Compound; Symmetry; Case; Theory; Result; experiment
MgGeWN4; R3, rhombohedral; Al dopant on a Mg site; the study of a defect (r²SCAN, against HSE06's band edges, with one trapped carrier's self-interaction removed); defect's formation energy in mid-gap, under the growth that favours it -0.39 eV; -
Ga4ZnAs4S; R3m, rhombohedral; -; hybrid DFT (HSE06); "calculated least direct gap 1.35 eV; calculated band gap with spin-orbit coupling 1.23 eV; density 5.00 g/cm³; energy above competing phases 21 meV/atom"; -
Al2Ga2Ru3; I4/mmm, tetragonal; -; DFT (r2SCAN); "shear modulus 103 GPa; Young's modulus 264 GPa"; -
Pr2O2CN2; P-3m1, trigonal; -; DFT (r2SCAN); "density 5.19 g/cm³; energy above competing phases -66 meV/atom"; -
BeCN2; Pnma; -; DFT (r2SCAN); volume 9.4 Å³/atom; -
half-Heusler ZnLiAs; F-43m, cubic; -; r²SCAN+rVV10; "shear modulus 48 GPa; Young's modulus 115 GPa"; -
Al6TiSc2(1 0 2) surface; I4_1/amd, tetragonal; -; DFT (r2SCAN); surface energy 1.50 J/m2; -
Ca3Cu2; R-3; -; DFT (r2SCAN); "density 3.05 g/cm³; cohesive energy 2.88 eV/atom; states at Fermi level 0.582 per eV per atom"; -
InGaAl2Te6; P21; -; hybrid DFT (HSE06); net magnetic moment 0.00 μB/atom; -
ordered LaAs0.25P0.75; Pm-3m, cubic; -; r²SCAN+rVV10; bulk modulus 77 GPa; -
Cs2SrF4; Pbam; -; DFT (r2SCAN); calculated band gap 6.29 eV; -
Al2MgGe2N4; P-3m1, trigonal; -; DFT (r2SCAN); net magnetic moment 0.00 μB/atom; -
Al18Mo2Mg3; Fd-3m, cubic; -; DFT (r2SCAN); "root-mean-square Fermi velocity 2.79 10⁵ m/s; plasma frequency along a 1.85 eV; plasma frequency along b 1.85 eV; plasma frequency along c 1.85 eV"; -
AlHf3C2; P-3m1, trigonal; -; DFT (LDA); "shear modulus 133 GPa; Young's modulus 321 GPa"; -
Sc2SrO4; Cmcm, orthorhombic; -; DFT (r2SCAN); net magnetic moment 0.00 μB/atom; -
double perovskite TiMgLa2O6; -; -; r²SCAN+U; volume 12.2 Å³/atom; volume = 12.10 Å³/atom (diffraction)